DFT results

We ran r2SCAN meta-GGA on Al22Mg2Na2NiO41Ti2 in C2/m and found that its heat of formation is -3.2 eV atom⁻¹.
We ran r2SCAN meta-GGA on BaCa6O17P4 in R-3m and found that its heat of formation is -3.2 eV atom⁻¹.
When B2Co3Sc(20-21) surface in P6/mmm (nonmagnetic calculation) is calculated with DFT (PBEsol), the E_vac − EF is 4.4 eV.
When Cu2Lu5Pd2(112) surface in I4/mmm is calculated with r2SCAN meta-GGA, the E_vac − EF is 3.3 eV.
We ran r2SCAN meta-GGA on the (010) surface of Mg4TiPd5 in Cmmm (slab: large) and found that its ΔE_O* (r2SCAN) is -0.31 eV, its E_ads of CO (r2SCAN) is -1.07 eV and its r2SCAN adsorption energy of O relative to that of CO is 0.76 eV.
We ran band alignment in G0W0 (on r2SCAN's bands) on the (010) surface of GaAlO3 in Pna21 and found that its ionization energy (G0W0) is 9.94 eV and its one-shot GW electron affinity at the most stable facet is 3.42 eV.
We ran r2SCAN meta-GGA on the (101) surface of Sr12GdBi10Cu12ScS36 in Pm (remark: may be polar) and found that its surface energy γ is 0.5 J m-2.
We ran r2SCAN+rVV10 on AlN3Sr3 in P21/c and found that its cell volume per atom is 17 Å^3/atom.
We ran the tool for HSE06 with many-body dispersion on r-boron monosulfide in R-3m (scheme: MBD-FI, parts: layers) and found that its HSE06 interlayer binding energy without van der Waals correction is -4.5 meV/Å².
We ran r2SCAN meta-GGA on Hg5Zn3S8 in I-4m2 and found that its cell volume per atom is 23 Å^3/atom.
We ran r2SCAN+rVV10 on CsO8P2Ta in P-3 and found that its cell volume per atom is 16 Å^3/atom.
We ran r2SCAN+rVV10 on the neutral selenium vacancy (V_Se) in AcAsCdSe in Pmmn (Se-rich regime) and found that its formation energy is 4.3 eV.
We ran r2SCAN meta-GGA on NaCmGe38Se8S32 in P-1 and found that its heat of formation is -0.2 eV atom⁻¹.
When S4Tl4Zr in P-421c is calculated with r2SCAN meta-GGA, the magnetic moment per atom is 0.0 μB per atom.
We ran r2SCAN+rVV10 on CsSbSe3 in P21 and found that its G-modulus is 9 GPa and its modulus of elasticity is 22 GPa.
We ran DFT-LDA on Ag2Ba in P6/mmm and found that its G-modulus is 18 GPa and its modulus of elasticity is 48 GPa.
We ran r2SCAN+rVV10 on orthorhombic antiperovskite AsCa3N and found that its calculated Eg is 1.2 eV.
When Be4CdTe5 in Pmn21 is calculated with r2SCAN meta-GGA, the calculated density is 5.27 g cm⁻³, the formation energy ΔEcp relative to the most competing phases is 40 meV atom⁻¹ and the atomization energy per atom is 3.21 eV atom⁻¹.
When C4Re2Ti3 in R-3m is calculated with r2SCAN meta-GGA, the magnetic moment per atom is 0.0 μB per atom.
We ran r2SCAN+D4 on PdTe2 in P-3m1 and found that its cell volume per atom is 25 Å^3/atom. As measured, PdTe2 (P-3m1) has a volume of 23.90 Å³/atom (113 K, diffraction).
When CoCu2Ga7 in P4/mnc (slab: large) is calculated with RPBE (remark: −0.04 eV on another face), the DFT-RPBE adsorption energy E_ads of H is -0.41 eV.
When the (01-1) surface of Zn7Ge(SH)8Cl8 in P1 is calculated with r2SCAN meta-GGA (remark: may be polar), the surface energy γ is 0.3 J m-2.
We ran r2SCAN meta-GGA on B2Co2La(001) surface in I4/mmm (nonmagnetic calculation) and found that its E_vac − EF is 1.9 eV.
When the (001) surface of LiNbMoO6 in P-421m is calculated with HSE06, with the vacuum from r2SCAN+rVV10, the HSE06 ionisation potential (IP) is 7.23 eV and the EA (HSE06, most stable surface) is 3.75 eV.
We ran r2SCAN meta-GGA on LaPRu2Zn(111) surface in P4/nmm and found that its surface energy γ is 1.6 J m-2.
We ran r2SCAN meta-GGA on LaHf2N4 in Pnma and found that its cell volume per atom is 13 Å^3/atom.
We ran HSE06 hybrid DFT on Ge2MgNi2 in P-3m1 and found that its calculated density is 6.58 g cm⁻³ and its formation energy ΔEcp relative to the most competing phases is 36 meV atom⁻¹.
When BeSi2CN2 in I-4m2 is calculated with HSE06 hybrid DFT, the calculated minimum vertical gap between the valence and conduction bands is 3.69 eV, the calculated density is 3.27 g cm⁻³ and the formation energy ΔEcp relative to the most competing phases is 52 meV atom⁻¹.
When TaNbHg in P4/nmm is calculated with r2SCAN meta-GGA, the calculated density is 13.72 g cm⁻³, the formation energy ΔEcp relative to the most competing phases is 160 meV atom⁻¹, the atomization energy per atom is 4.79 eV atom⁻¹ and the Fermi-level density of states is 0.71 per eV per atom.
We ran G₀W₀@r2SCAN on r-boron nitride in R3m and found that its calculated minimum direct band gap (G0W0+SOC) is 6.99 eV and its calculated ΔEg (direct minus fundamental, SOC-corrected G0W0) is 0.57 eV.
When As2Be2Sr in I4/mmm is calculated with r2SCAN meta-GGA, the G-modulus is 33 GPa and the modulus of elasticity is 86 GPa.
We ran r2SCAN+rVV10 on Sr4PdO5 in I4/m and found that its magnetic moment per atom is 0.0 μB per atom.